crystal  symmetry  case  observed  method  remark  result
TaO2F  P42/mmc  -1.5% biaxial strain in the (001) plane  unstrained TaO2F (Pm-3m): optical gap = 4.1 eV (powder, diffuse reflectance)  HSE06@PBE  -  calculated band gap 3.94 eV
manganese(II) iodide  -  ultrathin sheet, uniaxial ε = -1% along the shortest lattice translation  -  DFT-PBE  -  electron affinity 4.07 eV
Mo7 Ta1  C2/m  under an applied pressure of 16 GPa  -  PET-OMAD-S (machine-learned potential)  -  volume 14.7 Å³ per atom
Nb1 S1 Se5 Sn2  -  ultrathin sheet, biaxially strained in plane by -2%  -  DFT-PBE  doubtful  work function 5.25 eV
Hf2 N5 Ti3  R$\bar{3}$m  (0001) in-plane biaxial strain of +1%  -  PET-OMat-S (machine-learned potential)  -  volume 10.6 Å³ per atom
SnSe2  -  sheet, +1.2% biaxial strain in its plane  -  revPBE  without LO-TO splitting  highest zone-center phonon 240 cm⁻¹
zinc-blende MgSe  F-43m  on the lattice of AgSe  MgSe (Fm-3m): bulk modulus = 62.8 GPa (powder, energy-dispersive X-ray diffraction under pressure)  SevenNet-0 (machine-learned potential)  -  bulk modulus 49 GPa
O6 Pb2 Sn1 Zr1  Amm2  -  -  PET-OMAD-S (machine-learned potential)  -  volume 14.0 Å³ per atom
O4 Si1 Sn1  Pnc2  -  -  rigid-ion Morse (force field)  -  shear modulus (Hill average) 106.6 GPa; Young's modulus (Hill average) 265.9 GPa; Poisson's ratio (Hill average) 0.247; longitudinal speed of sound in a polycrystal 7.568 km/s; transverse speed of sound in a polycrystal 4.386 km/s; elastic Debye temperature 661.2 K
Ge3 Si4 Sn3  Imm2  (001) in-plane biaxial strain of -0.75%  -  MACE-MPA-0 (machine-learned potential)  -  energy relative to the unstrained cell 0.653 meV/atom; mean in-plane stress, positive in tension -0.559 GPa
Cr1 Cu1 K1 N2  P$\bar{4}$m2  -  -  DFT-PBEsol  doubtful  density of states within about 0.2 eV of the Fermi level 0.324 states/eV per atom; spin polarisation near the Fermi level 99.23 %
Rh1 Zr2  I4/mcm  -  -  revTPSS  -  density of states within about 0.2 eV of the Fermi level 1.377 states/eV per atom
Cd1 Mg2 Te4 Zn1  P3m1  P3m1 configuration, 10% heteroatomic pairs  -  HSE06+D3(BJ)  doubtful: it includes the strain energy of another functional's geometry  energy relative to the P3m1 order with 20% unlike pairs -0.779 meV/atom
TaWSSe3  P3m1  -2.4% biaxial strain in the (11-20) plane  -  rVV10  -  density of states within about 0.2 eV of the Fermi level 0.426 states/eV per atom; energy relative to the unstrained cell 9.143 meV/atom; mean in-plane stress, positive in tension -2.971 GPa
Co1 Cu3  Cmmm  -  -  DFT-PBEsol  -  volume 11.2 Å³ per atom
C8 Si7 Sn1  P3m1  -  -  GFN1-xTB (tight binding)  -  volume 11.5 Å³ per atom